DFT results

[r²SCAN] Cd3MgSSe3 (space group Cm, monoclinic), (010) surface, 6.4 Å film: calculated electronic band gap = 2.48 eV
[GGA-PBEsol] BaAs3 (space group P2_1/c, monoclinic), (010) surface, 3.9 Å film: E_vac − E_F = 3.92 eV
[GGA-PBEsol] ZnZr2Si (space group Amm2, orthorhombic): bulk modulus B = 135 GPa
[r²SCAN] orthorhombic AlAgO2, Zr_Al, 1 in 8: calculated largest energy gap near the Fermi level = 1.168 eV, calculated HOMO-LUMO gap = 0.000 eV; vs observed: undoped AlAgO2 (Pna21): band gap 2.83 eV
[r²SCAN+rVV10] MnTe2S6 (space group C2/m, monoclinic), neutral Te_i, 27-atom cell: maximum spin magnetic moment on a single atom = 3.734 μB
[GGA-PBEsol] CaAl2O4 (space group P21/m) (remark: doubtful): hole effective mass (harmonic mean over directions) = 1.143 m0
[GGA-PBEsol] In2Pd (space group I4/mcm, tetragonal): bulk modulus B = 92 GPa
[HSE] RhTi2Si2 (space group C2/m, monoclinic), (100) surface, 8.6 Å film: calculated electronic band gap = 0.00 eV
[GGA-PBEsol] PdRhIr (space group P-3m1, trigonal): average DOS within approximately ±0.4 eV of the Fermi level = 1.233 states/eV per atom
[GGA-PBEsol] Al2InVSr2S8 (space group P-42m, tetragonal): bulk modulus B = 37 GPa
[GGA-PBEsol] SrTe3 (space group P-42_1m, tetragonal): effective mass of electrons = 0.18 m0
[DFT-LDA] SnCdAg2TeS2Se (space group Cm, monoclinic): excess enthalpy over a mechanical mixture of Cm Ag2CdSnS3Se and Cm Ag2CdSnTe3Se = 14.17 meV per atom